Formula; Space group; Case; Theory; Cell volume per atom [Å³ per atom]; experiment
WS2 (tungsten disulfide); P63/mmc, hexagonal; [1-100] axis strained uniaxially by +4.5%; PBE+D3(BJ); 17.9; unstrained WS2 (P63/mmc): volume 17.68 Å³/atom (diffraction)